formula  symmetry  system  method  remark  result  experiment
Zn3As2  P4_2/nmc  -  rev-vdW-DF2  -  a-axis length 8.380 Å; unit-cell edge length c 11.796 Å  a = 8.32, c = 11.76 Å (Zn3P2 type)
BaPd(IO3)4  P1  on the r2SCAN structure  evGW0  -  theoretical smallest direct gap 4.62 eV  band gap = 1.97 eV (UV-vis diffuse reflectance)
huntite-type GdFe3(BO3)4  -  -  optB88-vdW  -  E_f -2.3 eV atom⁻¹  -
diaspore (AlO(OH))  Pnma  -  B3LYP  -  E_f -2.5 eV atom⁻¹  formation enthalpy = -1998.9 kJ/mol for Al2O3(H2O) (diaspore, 298 K)
CsCl-type TiNi  -  -  BLYP  -  spin magnetic moment of Ti 0.00 μ_B; spin magnetic moment of Ni 0.00 μ_B  -
orthorhombic GeS  Pnma  -  RPBE  it relaxed far from the starting structure  V/N 34 Å3/atom  volume = 20.48 Å³/atom (diffraction)
body-centered cubic Ag3PO4  -  -  optB88-vdW  -  E_f -1.2 eV atom⁻¹  formation enthalpy = -1005 kJ/mol (298 K)
ZrPd  Cmcm  -  GGA-PBE  -  a-axis length 3.373 Å; b-axis length 10.419 Å; unit-cell edge length c 4.384 Å  -
OsAl2  I4/mmm  -  GGA-PBEsol  -  E_f -0.5 eV atom⁻¹  -
ThCr2Si2-type LaPd2As2  -  -  HSE06+D3  -  V/N 18 Å3/atom  -
LaB4  P4/mbm  -  LAK  -  a-axis length 7.352 Å; unit-cell edge length c 4.211 Å  a = 7.324, c = 4.181 Å
cubic Sc2O3  Ia-3  -  HSE  -  E_f -3.7 eV atom⁻¹  formation enthalpy = -1905 kJ/mol
columbite CoNb2O6  -  -  RPBE  -  V/N 12 Å3/atom  volume = 11.32 Å³/atom (diffraction)
hydroxyl topaz (Al2SiO4(OH)2)  Pnma  -  optB88-vdW  -  E_f -2.6 eV atom⁻¹  -
AlB2-type TaB2  P6/mmm  -  r²SCAN-L  -  E_f -0.6 eV atom⁻¹  formation enthalpy = -209.3 kJ/mol (hexagonal)
calcite-type NiCO3  -  -  BEEF-vdW  -  V/N 9 Å3/atom  volume = 8.98 Å³/atom (diffraction)
EuZn2P2  P-3m1  -  HSE  -  E_f -0.8 eV atom⁻¹  -
rocksalt AgBr  Fm-3m  -  revPBE+D3  -  high-frequency dielectric constant ε∞ 6.02  electronic permittivity = 4.6 (table mostly at 300 K)
CaTe2O5  P2_1/c  -  GGA-PBE  -  V/N 18 Å3/atom  volume = 16.87 Å³/atom (293 K, diffraction)
spinel MnFe2O4  -  -  GGA-PBEsol  -  a-axis length 8.313 Å  a = 8.52 Å (spinel, 298 K)
D022 NbAl3  -  -  revTPSS  -  V/N 16 Å3/atom  -
pyrite-type OsS2  Pa-3  -  MS2  -  V/N 15 Å3/atom  volume = 14.79 Å³/atom (diffraction)
BaY2ZnO5  Pnma  -  PBE+D3  -  V/N 14 Å3/atom  volume = 13.81 Å³/atom (diffraction)
β-AgI  P6_3mc  -  HSEsol  -  a-axis length 4.593 Å; unit-cell edge length c 7.489 Å  a = 4.593 Å (β, wurtzite, 298 K)